Calculations on rock-salt TiN [Fm-3m] with r²SCAN yield a K_0 of 298 GPa. As measured, it has a bulk modulus of 282 GPa (powder, radial X-ray diffraction in a diamond-anvil cell at 54.7 degrees). With r²SCAN, we obtain for A15 Mo3Sn a K_0 of 231 GPa. With r2SCAN+rVV10, we obtain for hexagonal CsNd3Se4 [P6_3/mmc] a K_0 of 53 GPa. Calculations on tetragonal ordered Mg0.75Cd0.25Te [P-4m2] with r2SCAN+rVV10 yield a K_0 of 40 GPa. Calculations on hexagonal YZrNi2P2 [P6_3/mmc] with r²SCAN yield a K_0 of 155 GPa. Calculations on orthorhombic Ni2Se [Cmcm] with r²SCAN yield a K_0 of 35 GPa. With r²SCAN, we obtain for tetragonal Zn2SiTe4 [I-4] a K_0 of 37 GPa. With r2SCAN+rVV10, we obtain for monoclinic ordered Hg0.5Cd0.5O [C2/m] a K_0 of 69 GPa. Calculations on Y2CrSbO7 [Imma] with r²SCAN yield a K_0 of 193 GPa. With r²SCAN, we obtain for orthorhombic TiV2Mo3B4 [Amm2] a K_0 of 285 GPa. With r2SCAN+U, we obtain for YWO4 [Cmmm] a K_0 of 195 GPa. Calculations on rhombohedral CuScSe2 [R3m] with r²SCAN yield a K_0 of 75 GPa. Calculations on rhombohedral GeSbTe3 [R-3] with r2SCAN+rVV10 yield a K_0 of 25 GPa. Calculations on orthorhombic Y5Co5Ga [Cmcm] with r2SCAN+rVV10 yield a K_0 of 81 GPa. With r²SCAN, we obtain for tetragonal ordered MgTe0.75Se0.25 [P-4m2] a K_0 of 40 GPa. With r²SCAN, we obtain for orthorhombic Zn2AlO2N [Pca2_1] a K_0 of 167 GPa.